First-principles data

Compound	Symmetry	Case	Theory	Result	measured
PrFeGe₃	#107	-	r2SCAN	ρ_calc 7.29 g/cc; formation energy with respect to competing phases 56 meV/atom; electronic DOS g(EF) 0.30 per eV per atom	-
LiHf₃Se₆	#164	-	r2SCAN+rVV10	total magnetic moment per atom 0.0 μB/atom	-
defect chalcopyrite ZnGa₂S₄	#82	-	r2SCAN	largest principal value of the r2SCAN BTE lattice thermal conductivity tensor at 300 K 18.26 W/mK	-
Mg30MnNbO32	P4/mmm	-	r2SCAN+U	computed E_gap 1.4 eV	-
Zr₄NiRu₃	#229	-	r2SCAN	largest atom-resolved magnetic moment 0.68 Bohr magnetons; volume magnetization μ0M 0.00 T; magnitude of the spin polarisation P at the Fermi energy 0.00 %; FM stabilisation energy against the most favourable competing order -46 meV per magnetic atom	-
BaMg₅Sn₂	#123	spin-orbit: if heavy	derived from Eliashberg theory (on r2SCAN's linear response, with PBEsol's spin-orbit correction)	depairing critical current density in the clean limit 0.00 MA/cm²	-
Zr₃O	#182	-	r2SCAN	volume 18 Å^3/atom	Zr3O (R-3c): volume 17.83 Å³/atom (diffraction)
Bi₃AsS₃	#160	-	r2SCAN	total magnetic moment per atom 0.0 μB/atom	-
X2-Y₂SiO₅	#15	-	r2SCAN+rVV10	enthalpy of formation -3.7 eV per atom	formation enthalpy -2868 kJ/mol (high-temperature drop solution calorimetry)
TiCu₃Al₂	#194	-	r2SCAN	bulk resistivity at room temperature 31 μΩ-cm	-
Fe7Pt6	R-3m	-	r2SCAN	shear modulus 61 GPa; Young modulus 167 GPa	-
CsTlO₂	#194	temperature: 300	Boltzmann equation in the hybrid HSE06	orientationally averaged κph at T = 300 K from the BTE with HSE06 force constants 2.42 W/mK; smallest eigenvalue of κ_lat (HSE06, phonon BTE, T = 300 K) 1.78 W/mK; lattice thermal conductivity anisotropy ratio κ_max/κ_min at 300 K (BTE, HSE06) 1.54; average phonon broadening relative to mode frequency at 300 K from the BTE with the HSE06 hybrid functional 7.70 %; relative coherence contribution to the lattice thermal conductivity at 300 K (BTE, HSE06) 13.00 %	-